With DFT (r2SCAN), we obtain for SiO₂ (silica) (I4̄2d) a calculated E_gap of 5.71 eV. Experiment gives SiO2 (phase not stated) a band gap of 9.0 eV (300 K).
With r2SCAN+rVV10, we obtain for BiMg₃O₅ (P1̄) a calculated E_gap of 0.59 eV.
With DFT (r2SCAN), we obtain for Nb₁₁Tc₇O₅₂ (P3) a calculated E_gap of 1.52 eV.
With hybrid DFT (HSE06), we obtain for W9O3N13 (Cm) a calculated E_gap of 1.01 eV.
Calculations on ThCr2Si2-type BaPd₂As₂ (I4/mmm) with DFT (r2SCAN) yield a calculated E_gap of 0.00 eV. Measurements on it find a band gap of 0 eV (a metal, no gap).
Calculations on Cu2AsF (P63/mmc) with r2SCAN+rVV10 yield a calculated E_gap of 0.00 eV.
With DFT (r2SCAN), we obtain for Sr₂LaTaO₆ (P2₁/c) a calculated E_gap of 4.31 eV.
With DFT (r2SCAN), we obtain for Cm₆NiSb₂ (P6̄) a calculated E_gap of 0.00 eV.
With DFT (r2SCAN), we obtain for SrRu2O4 (I41) a calculated E_gap of 0.54 eV.
Calculations on NiAs-type magnesium telluride (P6₃/mmc) with hybrid DFT (HSE06) yield a calculated E_gap of 1.51 eV. Experimentally, MgTe (phase not stated) has a band gap of 3.49 eV.
Calculations on YAu3O3 (I4132) with DFT (r2SCAN) yield a calculated E_gap of 1.64 eV.
With DFT (r2SCAN), we obtain for Y₂MoN₃ (Pnma) a calculated E_gap of 0.00 eV.
Calculations on NiAuSn2Bi4 (P3m1) with r2SCAN+rVV10 yield a calculated E_gap of 0.00 eV.
With r2SCANh, we obtain for LiAgMgSiS4 (Pc) a calculated E_gap of 3.85 eV.
Calculations on Lu₂RuO₅ (P4₂/m) (spin-paired calculation) with DFT (r2SCAN) yield a calculated E_gap of 0.00 eV.
Calculations on CaFeAs₂ (P2₁/m) with DFT (PBEsol) yield a calculated E_gap of 0.00 eV.
With r2SCAN+rVV10, we obtain for ScNbF₇ (P4₂/mnm) a calculated E_gap of 0.51 eV.
Calculations on KInSn4S10 (C2/m) with hybrid DFT (HSE06) yield a calculated E_gap of 2.34 eV.
With r2SCAN+rVV10, we obtain for BeSnBi2 (P3m1) a calculated E_gap of 0.00 eV.
Calculations on Ru₂Cu₃ (P3̄m1) with DFT (r2SCAN) yield a calculated E_gap of 0.00 eV.
Calculations on K₃MoO₅ (I4/m) with DD-r2SCANH with spin-orbit coupling yield a calculated E_gap of 5.67 eV.
Calculations on La₂Re₂O₇ (Fd3̄m) with hybrid DFT (HSE06) yield a calculated E_gap of 2.47 eV.
Calculations on NaBiO₂ (Fdd2) with hybrid DFT (HSE06) yield a calculated E_gap of 2.29 eV.
Calculations on ZnTa₂N₄ (P4₁2₁2) with DFT (r2SCAN) yield a calculated E_gap of 0.87 eV.
With DFT (r2SCAN), we obtain for CoGaB (C2/c) a calculated E_gap of 0.00 eV.
With hybrid DFT (HSE06), we obtain for inverse spinel magnesium aluminate (P4₁22) (spin-paired calculation) a calculated E_gap of 7.09 eV.
With r2SCAN+U, we obtain for Na₃Mn₃Si₂O₁₀ (Pm) a calculated E_gap of 1.10 eV.
Calculations on MoGeBi (Pm) with r2SCAN+rVV10 yield a calculated E_gap of 0.00 eV.
Calculations on La₃NiAlS₇ (P6₃) with hybrid DFT (HSE06) yield a calculated E_gap of 2.97 eV.
Calculations on Bi₂GeS₅ (P1̄) with r2SCAN+rVV10 yield a calculated E_gap of 1.58 eV.
With GW (G₀W₀@HSE06), we obtain for CsSc₃In₃(NO₂)F₂₀ (P1̄) (start: HSE06) a calculated E_gap of 9.23 eV.
Calculations on Cs3SmSb2 (Pccm) with hybrid DFT (HSE06) (remark: 4f levels left out) yield a calculated E_gap of 1.37 eV.